Simulation summary

## Zr2CTe (space group No. 194)
r2SCAN results
V/N: 18.2 Å³/atom

## BaCa3Rh3H12 (space group R-3m)
PBEsol results
V/N: 10.6 Å³/atom

## Nb3AuZn (space group P213)
r2SCAN results
V/N: 16.9 Å³/atom

## TiNi3H4 (space group No. 221)
r2SCAN results
V/N: 6.9 Å³/atom

## CaFe2Si2 (space group No. 139)
r2SCAN results
V/N: 15.6 Å³/atom

## HgGa2Se2 (space group No. 187)
r²SCAN+rVV10 results
V/N: 26.3 Å³/atom

## InSnTe (space group No. 156)
PBEsol results
V/N: 29.2 Å³/atom

## NaLi4CuN2 (space group No. 191)
r2SCAN results
V/N: 12.0 Å³/atom

## RbPd2As2 (space group C2/m)
r²SCAN+rVV10 results
V/N: 24.4 Å³/atom

## CuZn3 (space group No. 62)
r2SCAN results
V/N: 13.2 Å³/atom

## CsSn2Br5 (space group No. 140)
HSE06+D3 results
V/N: 32.7 Å³/atom
expt.: volume 34.36 Å³/atom (diffraction)

## Nb5Te4 (space group No. 87)
r²SCAN+rVV10 results
V/N: 21.9 Å³/atom
expt.: volume 21.63 Å³/atom (diffraction)

## inverse perovskite Ca3PbO
r2SCAN results
V/N: 22.6 Å³/atom
expt.: volume 22.77 Å³/atom (diffraction)

## TlTaOI4 (space group No. 12)
r²SCAN+rVV10 results
V/N: 31.8 Å³/atom

## In6WO12 (space group No. 148)
r2SCAN results
V/N: 12.3 Å³/atom
expt.: volume 12.19 Å³/atom (diffraction)

## SrZnO2 (space group No. 63)
r2SCAN results
V/N: 16.0 Å³/atom
expt.: SrZnO2 (Pnma): volume 13.90 Å³/atom (diffraction)

## LaAlSn (space group No. 63)
r2SCAN results
V/N: 26.6 Å³/atom

## NaBa4Nb3O12 (space group R3m)
r2SCAN results
V/N: 14.7 Å³/atom

## K2TeI2Cl4 (space group No. 12)
r²SCAN+rVV10 results
V/N: 34.4 Å³/atom

## IrO2 (space group Pbcn)
r2SCAN results
V/N: 10.5 Å³/atom
expt.: IrO2 (P42/mnm): volume 10.68 Å³/atom (diffraction)

## CsGaO2 (space group No. 227)
r2SCAN results
V/N: 18.6 Å³/atom

## Na2Ba2P (space group No. 164)
optB86b-vdW results
V/N: 45.7 Å³/atom

## Mg2MoTe2Cl4 (space group No. 156)
r²SCAN+rVV10 results
V/N: 23.6 Å³/atom

## LiAg2Sb (space group No. 63)
r2SCAN results
V/N: 20.8 Å³/atom